First-principles data

## vacancy-ordered double perovskite Rb2SnBr6 (Fm-3m), on the r2SCAN+rVV10 structure
B3LYP results
calculated least direct gap: 2.49 eV

## tetragonal BiClO (#129), on the r2SCAN+rVV10 structure
G0W0@r²SCAN, plus r²SCAN's shift by spin-orbit coupling results
calculated least direct gap: 4.00 eV
experiment: smallest direct gap = 3.5 eV (298 K, optical absorption)

## orthorhombic perovskite GaLaO3
r²SCAN+rVV10 results
calculated least direct gap: 4.56 eV
experiment: band gap = 4.4 eV

## K2Mn(SO4)2·2H2O (P-1), on the r2SCAN+U structure
r²SCANh results
calculated least direct gap: 5.56 eV

## Ba4O10Ru3 (#64)
DFT-HSE06 results
calculated least direct gap: 1.64 eV

## BiO12Pb3V3 (#9), on the r2SCAN structure
r²SCAN0 results
calculated least direct gap: 4.79 eV

## Ba3Se9Ta2 (#14)
B3LYP results
remark: it relaxed far from the starting structure
calculated least direct gap: 2.87 eV
experiment: band gap = 1.6 eV (monoclinic Ba3TM2Se9 type, powder, 298 K, UV-vis diffuse reflectance)

## orthorhombic PSi
DFT-PBEsol results
calculated least direct gap: 1.27 eV
experiment: band gap = 1.71 eV

## zinc-blende AlAs, on the r2SCAN structure
r²SCANh results
calculated least direct gap: 3.11 eV
experiment: smallest direct gap = 3.13 eV (Gamma-Gamma)

## ClNa3O4W (#129), on the r2SCAN structure
LC-ωPBE results
calculated least direct gap: 11.78 eV

## tetragonal BiBrO
PBE+D3 results
calculated least direct gap: 2.37 eV
experiment: smallest direct gap = 3.0 eV (293 K, optical absorption)

## AsNaS2 (#14), on the r2SCAN structure
G0W0@r²SCAN results
calculated least direct gap: 2.52 eV
experiment: band gap = 2.23 eV

## O3Pb2 (#14)
DFT-HSE06 results
calculated least direct gap: 2.28 eV

## BaF4Mg (#36)
optB88-vdW results
calculated least direct gap: 7.15 eV
experiment: optical gap = 9.5 eV (absorption onset from transmission and excitation spectra)

## wurtzite OZn (#186), on the r2SCAN structure
B3LYP results
calculated least direct gap: 2.88 eV
experiment: band gap = 3.2 eV (wurtzite)

## bixbyite Dy2O3, on the r2SCAN structure
HISS results
remark: 4f levels left out
calculated least direct gap: 6.29 eV
experiment: band gap = 5.0 eV

## alpha-NaO3V (#15)
r²SCAN+D3 results
calculated least direct gap: 3.63 eV
experiment: band gap = 3.1 eV (powder, 295 K, diffuse reflectance)

## O12Rb2Se4Zn3 (#14)
rev-vdW-DF2 results
calculated least direct gap: 4.05 eV

## tetragonal CsPb2Br5 (I4/mcm), on the r2SCAN+rVV10 structure
G0W0@r²SCAN results
calculated least direct gap: 5.09 eV

## Li2O6TeW (#14), on the r2SCAN structure
CAM-B3LYP results
calculated least direct gap: 7.97 eV

## O3SeZn (#61)
r²SCANh results
calculated least direct gap: 5.60 eV

## Na3Sn2ClF6 (R-3c), on the r2SCAN structure
DD-r²SCANH with spin-orbit coupling results
calculated least direct gap: 6.06 eV

## wolframite InO4Ta (#13), on the r2SCAN structure
HISS results
calculated least direct gap: 6.39 eV

## zircon-type LuO4V, on the r2SCAN structure
CAM-B3LYP results
calculated least direct gap: 7.61 eV
experiment: band gap = 3.87 eV (luminescence excitation spectra)

## wurtzite AlN, on the r2SCAN structure
DD-RSH-CAM results
calculated least direct gap: 6.47 eV
experiment: band gap = 5.9 eV

## B4C (Cm), on the r2SCAN structure
LC-ωPBE results
calculated least direct gap: 8.78 eV
experiment: B4C (icosahedral, R-3m): band gap = 2.0 eV

## Ba2BiInSe5 (#36)
PBE0 results
calculated least direct gap: 2.79 eV

## CdCsSe3Y (#63)
DFT-r2SCAN results
calculated least direct gap: 2.68 eV
experiment: optical gap = 2.54 eV (for light along the 11.1 Å axis, at an unstated temperature, by optical absorption, on a single crystal)

## rock-salt PbSe
LAK results
calculated least direct gap: 1.17 eV
experiment: smallest direct gap = 0.29 eV (rocksalt, 300 K, direct)

## Ag7AsS6 (P213), on the r2SCAN structure
DD-RSH-CAM with spin-orbit coupling results
calculated least direct gap: 1.75 eV

## B4CaO7 (#14)
r²SCAN0 results
calculated least direct gap: 8.73 eV

## melilite-type CdGe2OS6Sr2
r²SCAN+rVV10 results
calculated least direct gap: 2.99 eV
experiment: band gap = 3.62 eV (optical)